formula	symmetry	functional	remark	result	experiment
Ni<sub>2</sub>FeTa	P4/mmm	DFT-HSE06	doubtful: the cell isn't fully relaxed	calculated E<sub>g</sub> 0.0 eV	-
Sc4Ni6SnGe3	Pm	DFT-r2SCAN	-	shortest Sc–neighbor distance in the first coordination shell 2.477 Å; maximum first-shell bond length around scandium 3.126 Å	-
W3MoSi8	Cmmm	rev-vdW-DF2	-	calculated E<sub>g</sub> 0.0 eV	-
MoFePb<sub>2</sub>O<sub>6</sub>	P4/mmm	TPSS	-	DOS near E<sub>F</sub> (about ±0.2 eV) 0.271 states/eV per atom; spin polarisation in the vicinity of the Fermi level -57.37 %; maximum site-projected spin moment 3.650 μB	-
VRaF<sub>6</sub>	R-3m	DFT-PBEsol	-	net spin moment 0.1 Bohr magnetons per atom	-
SiP	R3m	DFT (LDA)	-	volume 19 Å³ per atom	SiP (Cmc21): volume = 20.64 Å³/atom (293 K, diffraction)
CuCsGeF<sub>6</sub>	P312	PET-MAD-S 1.6 (machine-learned potential)	-	lowest optical-branch frequency at the BZ center (negative for an imaginary mode) 27.32 cm⁻¹	-
TaYMgBaO<sub>6</sub>	F-43m	DFT-PBEsol	-	directionally averaged hole effective mass (harmonic mean) 1.220 m_0	-